Crystal & Symmetry & System & Method & Volume per atom [Å³ per atom] & experimental value \\
\hline
NaCl & - & - & revPBE & 24.9 & volume 22.43 Å³/atom (diffraction) \\
trigonal CoHg$_{5}$O$_{6}$ & P3m1 & - & DFT (PBEsol) & 15.9 & - \\
CrSb & F-43m & at 10 GPa & SevenNet-0 (machine-learned potential) & 24.9 & CrSb (P63/mmc) at ambient pressure: volume 19.88 Å³/atom (diffraction) \\
B33 CuZr & - & (100)-plane biaxial strain: +3% & DFT (PBEsol) & 17.3 & - \\
trigonal PbSn$_{2}$SSe$_{2}$ & P$\bar{3}$m1 & (11$\bar{2}$0)-plane biaxial strain: -2.4% & PET-OMat-S (machine-learned potential) & 26.8 & - \\
hexagonal CsMgCl$_{3}$ & P6$_{3}$/mmc & (0001)-plane biaxial strain: -4.5% & PET-OMAD-S (machine-learned potential) & 25.4 & - \\
orthorhombic La$_{2}$YAl$_{3}$O$_{9}$ & Cmmm & (001)-plane biaxial strain: +0.8% & MACE-MPA-0 (machine-learned potential) & 10.9 & - \\
trigonal Sc$_{2}$Ge$_{2}$Se$_{5}$ & P$\bar{3}$m1 & - & PBE+D2 & 23.0 & - \\
orthorhombic TiNiSi$_{2}$ & Pmn2$_{1}$ & - & r2SCAN meta-GGA & 12.8 & - \\
hexagonal FePd & P6$_{3}$/mmc & (0001)-plane biaxial strain: -2% & MEAM (force field) & 13.4 & - \\
alpha-quartz SiO2 & P3221 & - & BKS (force field) & 12.7 & volume 12.54 Å³/atom (diffraction) \\
orthorhombic ordered CdSe$_{0.25}$Te$_{0.75}$ & Pmm2 & (100)-plane biaxial strain: -4.5% & Stillinger-Weber (force field) & 30.6 & - \\
Cu & - & - & r2SCAN meta-GGA & 11.5 & volume 11.81 Å³/atom (diffraction) \\
monoclinic Pt$_{6}$CoNiSi$_{8}$ & Cm & (001)-plane biaxial strain: +2% & SevenNet-l3i5 (machine-learned potential) & 14.8 & - \\
tetragonal ordered Na$_{0.4}$Li$_{0.6}$F & I4/mmm & (001)-plane biaxial strain: -1.5% & DFT (PBEsol) & 9.9 & - \\
cubic CoAl$_{3}$ & Pm$\bar{3}$m & uniaxial [111] strain of +2.4% & DFT (PBEsol) & 13.5 & - \\